tetragonal SrIrPb3 (No. 107) was studied in anisotropic Eliashberg theory in PBEsol, where its superconducting temperature by anisotropic Eliashberg theory equals 0.2 K.

Within anisotropic Eliashberg theory in PBEsol, rock-salt ZrN (Fm-3m) is found to have a superconducting temperature by anisotropic Eliashberg theory of 8.9 K. When ZrN (Fm-3m) is measured, the superconducting temperature is 10.7 K (B1, NaCl type).

Within anisotropic Eliashberg theory in PBEsol, orthorhombic CaMg2Au (No. 63) is found to have a superconducting temperature by anisotropic Eliashberg theory of 0.0 K.

Within anisotropic Eliashberg theory in PBEsol, orthorhombic BaIn2 (No. 74) is found to have a superconducting temperature by anisotropic Eliashberg theory of 0.0 K.

CeRh6Si4 (P-6m2) was studied in anisotropic Eliashberg theory in PBEsol, where its superconducting temperature by anisotropic Eliashberg theory equals 0.0 K.

FeSi-type AuBe was studied in anisotropic Eliashberg theory in PBEsol, where its superconducting temperature by anisotropic Eliashberg theory equals 3.5 K. As measured, AuBe (P213) has a superconducting temperature of 3.2 K (by electrical resistivity, on a polycrystal).

Within anisotropic Eliashberg theory in PBEsol, cubic CuCd (No. 221) is found to have a superconducting temperature by anisotropic Eliashberg theory of 0.0 K.

ScRhGeH (P4/nmm) was studied in anisotropic Eliashberg theory in PBEsol, where its superconducting temperature by anisotropic Eliashberg theory equals 1.3 K.

InP3 (R-3m) was studied in anisotropic Eliashberg theory in PBEsol, where its superconducting temperature by anisotropic Eliashberg theory equals 0.0 K.

ScHfRu2 (Fm-3m) was studied in anisotropic Eliashberg theory in PBEsol, where its superconducting temperature by anisotropic Eliashberg theory equals 0.0 K.

Within anisotropic Eliashberg theory in PBEsol, hexagonal Zr3Ru3As2P (No. 189) is found to have a superconducting temperature by anisotropic Eliashberg theory of 10.4 K.

Within anisotropic Eliashberg theory in PBEsol, orthorhombic Sr2Rh5B4 (No. 69) is found to have a superconducting temperature by anisotropic Eliashberg theory of 6.5 K.

Within anisotropic Eliashberg theory in PBEsol, HfBeB (P-6m2) is found to have a superconducting temperature by anisotropic Eliashberg theory of 0.3 K.

cubic Sc2MgTl (No. 225) was studied in anisotropic Eliashberg theory in PBEsol, where its superconducting temperature by anisotropic Eliashberg theory equals 0.0 K.

tetragonal ThRhSi3 (No. 107) was studied in anisotropic Eliashberg theory in PBEsol, where its superconducting temperature by anisotropic Eliashberg theory equals 0.3 K. In the lab, it shows a superconducting temperature of 1.76 K (tI10).

Within anisotropic Eliashberg theory in PBEsol, orthorhombic YZn2 (No. 74) is found to have a superconducting temperature by anisotropic Eliashberg theory of 0.5 K.